{"formula": "Ca4MgSe5", "sg": "R-3m", "xc": "SevenNet-l3i5 (machine-learned potential)", "remark": "without LO-TO splitting", "highest phonon wavenumber at q = 0 (without LO–TO splitting) [1/cm]": 256}
{"formula": "W3Ir", "sg": "Pm-3n", "case": "on the lattice of Cr3Ir", "xc": "PBEsol", "remark": "without LO-TO splitting", "highest phonon wavenumber at q = 0 (without LO–TO splitting) [1/cm]": 410}
{"formula": "BeMgSi2As4", "sg": "I-42m", "case": "on the lattice of BeMgGe2As4", "xc": "PET-OMAD-S (machine-learned potential)", "remark": "without LO-TO splitting", "highest phonon wavenumber at q = 0 (without LO–TO splitting) [1/cm]": 488}
{"formula": "Pt2AgSn", "sg": "Fm-3m", "xc": "PET-MAD-S 1.6 (machine-learned potential)", "remark": "without LO-TO splitting", "highest phonon wavenumber at q = 0 (without LO–TO splitting) [1/cm]": 145}
{"formula": "SrPbTeO6", "sg": "P312", "xc": "r²SCAN", "remark": "without LO-TO splitting", "highest phonon wavenumber at q = 0 (without LO–TO splitting) [1/cm]": 674}
{"formula": "Ag3CuIn2", "sg": "Pm", "case": "+0.75% shear strain between [001] and [010]", "xc": "PET-OMat-S (machine-learned potential)", "remark": "without LO-TO splitting", "highest phonon wavenumber at q = 0 (without LO–TO splitting) [1/cm]": 162}
{"formula": "P3O4Br", "sg": "P4/mmm", "xc": "MACE-MPA-0 (machine-learned potential)", "remark": "without LO-TO splitting", "highest phonon wavenumber at q = 0 (without LO–TO splitting) [1/cm]": 420}
{"formula": "AlB2", "sg": "P6/mmm", "case": "+1% uniaxial strain along [0001]", "xc": "r²SCAN", "remark": "without LO-TO splitting", "highest phonon wavenumber at q = 0 (without LO–TO splitting) [1/cm]": 1003, "experimental value": "unstrained AlB2 (hexagonal AlB2-type, P6/mmm): highest zone-centre phonon 980 cm⁻¹ (Raman scattering)"}
{"formula": "NbRuGe", "sg": "P-6m2", "xc": "rev-vdW-DF2", "remark": "without LO-TO splitting", "highest phonon wavenumber at q = 0 (without LO–TO splitting) [1/cm]": 264}
{"formula": "ordered InP0.8Sb0.2", "sg": "Imm2", "xc": "GFN1-xTB (tight binding)", "remark": "without LO-TO splitting", "highest phonon wavenumber at q = 0 (without LO–TO splitting) [1/cm]": 344}
{"formula": "Pb3SnSeTe3", "sg": "P4/mmm", "xc": "r²SCAN", "remark": "without LO-TO splitting", "highest phonon wavenumber at q = 0 (without LO–TO splitting) [1/cm]": 120}
{"formula": "ordered TaGe0.5Si1.5", "sg": "P4/nmm", "xc": "PET-OMAD-S (machine-learned potential)", "remark": "without LO-TO splitting", "highest phonon wavenumber at q = 0 (without LO–TO splitting) [1/cm]": 328}